Calculated properties

compound & symmetry & measured & functional & enthalpy of formation [eV per atom] \\
\hline
HfKS₂ & R3̄m, #166 & - & r2SCAN+rVV10 & -1.72 \\
wurtsalt N₂ZnZr & - & - & r2SCAN meta-GGA & -1.12 \\
HfN₄UZr₂ & R3m, #160 & - & r2SCAN meta-GGA & -1.86 \\
Al₄LiNi₂ & I4₁/amd, #141 & - & r2SCAN meta-GGA & -0.49 \\
MoS₂Se₂Ta & P6̄m2, #187 & - & r2SCAN meta-GGA & -0.97 \\
Cs2BaMgCl6 & Fm-3m & - & r2SCAN+rVV10 & -2.50 \\
Al₅CoTi & P4/mmm, #123 & - & r2SCAN meta-GGA & -0.42 \\
Ga₄Zn & P4/mmm, #123 & - & r2SCAN+rVV10 & 0.10 \\
LuRbSe₂ & R3̄m, #166 & - & r2SCAN meta-GGA & -1.96 \\
B₂FeLu & Pnma, #62 & - & r2SCAN meta-GGA & -0.50 \\
Rh₃Si₂Y & Imma, #74 & - & r2SCAN+rVV10 & -1.13 \\
B-tantalum pentoxide & - & Ta2O5 (phase not stated): formation enthalpy -2047 kJ/mol (298 K) & r2SCAN meta-GGA & -3.09 \\
Zn4P2Se & I-4m2 & - & r2SCAN meta-GGA & -0.39 \\
CdHg₂Li₄Pd & I4/mmm, #139 & - & r2SCAN meta-GGA & -0.35 \\
Ra2AcTaO6 & R-3 & - & HSE06 hybrid DFT & -3.07 \\
Cu₄Se₃Tl & P4/mmm, #123 & - & r2SCAN meta-GGA & -0.24 \\
CoH₅K₂Sr & I4mm, #107 & - & r2SCAN meta-GGA & -0.17 \\
GeMgPt & Pnma, #62 & - & r2SCAN meta-GGA & -0.62 \\
NbO₆VZn & Cm, #8 & - & r2SCAN meta-GGA & -2.45 \\
AsBrRa₂ & R3̄m, #166 & - & r2SCAN+rVV10 & -1.76 \\
B2 PtSc & - & formation enthalpy -209.6 kJ/mol & r2SCAN meta-GGA & -1.32 \\
AuH₂Pd₂ & Imm2, #44 & - & r2SCAN meta-GGA & -0.05 \\
CCl₂Hg₃NS & I4/mmm, #139 & - & r2SCAN meta-GGA & -0.25 \\
rock salt yttrium monoselenide & Fm3̄m, #225 & - & GGA-PBEsol & -1.86 \\